Calculated properties

| crystal | space group | system | observed | method | remark | result |
|---|---|---|---|---|---|---|
| skutterudite CoAs3 | Im-3, no. 204 | - | a = 8.206 Å (skutterudite, 298 K) | PBE+U | - | cell parameter a 8.266 Å |
| K2PdSe10 | Pbam, no. 55 | - | - | rVV10 | - | cell volume per atom 29.7 Å3/atom |
| β-GeS2 | P21/c | on the r2SCAN+rVV10 structure | - | HSE06 | it relaxed far from the starting structure | computed E_g^dir 3.47 eV |
| cubic Cs2AgBiBr6 | - | - | highest zone-centre phonon = 177.3 cm⁻¹ (single crystal, multi-wavelength Raman spectroscopy) | vdW-DF2 | without LO-TO splitting | highest optical phonon frequency at Γ 161 1/cm |
| zinc-blende ZnSe | F-43m, no. 216 | - | zone-centre TO phonon = 203 cm⁻¹ (single crystal, 300 K, far-infrared refractive index fit) | HSE06+D3 | - | TO(Γ) frequency 218 1/cm |
| KCN | Pmmn, no. 59 | - | KCN (cubic, Fm-3m): bulk modulus = 14.3 GPa (single crystal, 298 K, derived from single-crystal elastic constants) | r2SCAN, Reuss's bound, as under hydrostatic pressure | - | bulk modulus K 17 GPa |
| CaF2 | Fm-3m | - | highest zone-centre phonon = 320 cm⁻¹ (fluorite, Raman spectroscopy) | vdW-DF-cx | without LO-TO splitting | highest optical phonon frequency at Γ 321 1/cm |
| Tl3AsSe3 | R3m, no. 160 | - | volume = 28.50 Å³/atom (diffraction) | PBE0 | - | cell volume per atom 30.8 Å3/atom |
| cubic CdF2 | - | - | bulk modulus = 105.4 GPa (fluorite, 295 K, adiabatic, ultrasonic pulse) | HSE06+D3 | - | bulk modulus K 110 GPa |
| Na2ZnSn2S6 | Fdd2, no. 43 | - | a = 12.951, b = 23.58, c = 7.285 Å (293 K, diffraction, on the paper's own axes) | AM05 | - | cell parameter a 13.040 Å; lattice parameter b 23.724 Å; unit-cell parameter c 7.384 Å |
| BaFeSi4O10 | P4/ncc, no. 130 | - | - | r²SCAN | - | spin moment per Fe atom 3.42 μB |
| senarmontite (Sb2O3) | - | - | volume = 17.17 Å³/atom (diffraction) | r2SCAN+D4 | - | cell volume per atom 17.3 Å3/atom |
| VMoO5 | P4/n, no. 85 | - | optical gap = 0.9 eV (direct allowed extrapolation, lower of two edges, photoacoustic spectroscopy) | r2SCAN+rVV10 | - | computed E_g^dir 1.23 eV |
| rhombohedral CsGeCl3 | R3m | - | - | PBE+D3 | - | formation energy -1.50 eV atom⁻¹ |
| orthorhombic V2O5 | Pmmn, no. 59 | - | volume = 12.65 Å³/atom (diffraction) | PBE | - | cell volume per atom 14.4 Å3/atom |
| pyrite-type CoSe2 | - | - | - | r2SCAN+rVV10 | - | net magnetization 0.33 Bohr magnetons per atom |